DFT results

Mg2ZnO3 (space group P-3m1) (-2.4% biaxial strain in the (0001) plane) was studied in GGA-PBE, where its calculated band-gap energy equals 3.33 eV.
Within GGA-PBE, rhombohedral Hf₄NbN₅ (space group #166) (constrained to the Ti₄NbN₅ lattice) is found to have a calculated band-gap energy of 0.00 eV.
Within GGA-PBE, rhombohedral ordered Sn₀.₂Si₀.₃Ge₀.₅ (space group #160) (uniaxial strain ε = +0.75% along [0001]) is found to have a calculated band-gap energy of 0.00 eV.
Within revTPSS, Pt8GeSi7 (space group Pm) is found to have a calculated band-gap energy of 0.00 eV.
Within PBEsol+D3(BJ), BaAlGe (space group P-6m2) is found to have a calculated band-gap energy of 0.00 eV. In experiments on it, the band gap is 0 eV (a metal, no gap).
Within GGA-PBEsol, BaSrTi2O6 (space group P4mm) is found to have a calculated band-gap energy of 1.84 eV. As measured, Ba0.5Sr0.5TiO3 (alloy, Pm-3m) has an optical gap of 3.05 eV (film, spin-coated at 5500 rpm on Si(100), annealed 850 C, reflectance Tauc plot).
Within DFT-LDA, rutile TiO2 (space group P42/mnm) (+1.5% biaxial strain in the (100) plane) is found to have a calculated band-gap energy of 1.79 eV. In the lab, unstrained TiO2 (rutile, P42/mnm) shows a band gap of 3.03 eV (direct forbidden).
Within HSE06@PBE, monoclinic K₄AgAuBi₂ (space group #12) is found to have a calculated band-gap energy of 1.43 eV.
monoclinic ordered WS₁.₂₅Se₀.₇₅ (space group #6) was studied in HSE06@PBE, where its calculated band-gap energy equals 1.30 eV.
Within DFT-LDA, tetragonal ordered In₀.₇₅Ga₀.₂₅Te (space group #121) is found to have a calculated band-gap energy of 0.00 eV.
Within DFT-LDA, hexagonal boron nitride (space group #187) is found to have a calculated band-gap energy of 4.20 eV. Measurements on it find an optical gap of 6.04 eV (deep-UV cryogenic micro-photoluminescence of the exciton).
PdAs2S6 (space group C2/m) was studied in rev-vdW-DF2, where its calculated band-gap energy equals 0.00 eV.
orthorhombic SrHfMo₂P₆ (space group #28) was studied in GGA-PBEsol, where its calculated band-gap energy equals 0.00 eV.
Within GGA-PBE, orthorhombic La₂Au₃Sb (space group #25) (ε_biax = +1% in the (001) plane, all other strains zero) is found to have a calculated band-gap energy of 0.00 eV.
trigonal ordered InAs₀.₅Sb₀.₅ (space group #156) (uniaxial strain ε = -1.5% along [0001]) was studied in HSE03, where its calculated band-gap energy equals 0.00 eV. As measured, InAs0.5Sb0.5 (alloy, zinc blende, F-43m) has a band gap of 0.11 eV (film, 5 K, magneto-infrared transmission).
hexagonal Ca₅ZnO₆ (space group #187) ((0001) in-plane biaxial strain of +1.5%) was studied in r2SCAN meta-GGA, where its calculated band-gap energy equals 2.67 eV.
Within HSE06 hybrid DFT, aktashite (Cu₆Hg₃As₄S₁₂) (uniaxial strain ε = +0.5% along [0001]) is found to have a calculated band-gap energy of 1.17 eV.
Within HSE06@PBE, spinel cadmium gallium oxide is found to have a calculated band-gap energy of 3.00 eV. As measured, it has a band gap of 3.5 eV (powder, diffuse reflectance).
tetragonal ordered Hf₀.₅Zr₀.₅Se₂ (space group #115) was studied in DFT-LDA, where its calculated band-gap energy equals 0.19 eV.
W3ReSe8 (space group P-6m2) was studied in HSE06 hybrid DFT, where its calculated band-gap energy equals 0.00 eV.
tetragonal ordered W₀.₅Mo₀.₅O₃ (space group #99) was studied in GGA-PBEsol, where its calculated band-gap energy equals 0.15 eV.
Within r2SCAN meta-GGA, monoclinic GeC₅Si₂ (space group #8) (ε = +2% along [100], all other strain components zero) is found to have a calculated band-gap energy of 1.47 eV.
Within HSE06 hybrid DFT, trigonal ordered Hg₀.₅Zn₀.₅Se (space group #156) is found to have a calculated band-gap energy of 0.83 eV.
Si6GeC5 (space group P31m) (-1% biaxial strain in the (0001) plane) was studied in HSE06@PBE, where its calculated band-gap energy equals 2.19 eV.
tetragonal Cs₂NaAuCl₆ (space group #139) (under 1.5 GPa) was studied in GGA-PBE, where its calculated band-gap energy equals 0.89 eV.
hexagonal zinc telluride (space group #181) was studied in r2SCAN meta-GGA, where its calculated band-gap energy equals 1.02 eV. In experiments on ZnTe (sphalerite, F-43m), the band gap is 2.25 eV (at Γ).
A sheet of MoTe2 was studied in DFT-LDA, where its calculated band-gap energy equals 1.25 eV.
orthorhombic ordered Ge₀.₅Si₀.₅O₂ (space group #65) (constrained to the SnSiO₄ lattice) was studied in HSE06 hybrid DFT, where its calculated band-gap energy equals 2.60 eV.
Within AM05, tetragonal Sr₂HfSnO₆ (space group #87) is found to have a calculated band-gap energy of 3.89 eV.
Within GGA-PBE, tetragonal EuPdPtAs₂ (space group #129) ((001) in-plane biaxial strain of -1.5%) is found to have a calculated band-gap energy of 0.00 eV.
Within SCAN, WReS4 (space group P-3m1) is found to have a calculated band-gap energy of 0.00 eV.
19H-carborundum (space group #156) ((10-10) in-plane biaxial strain of -0.5%) was studied in RPBE, where its calculated band-gap energy equals 1.98 eV. In the lab, unstrained SiC (6H, P63mc) shows a band gap of 3.05 eV (approximate).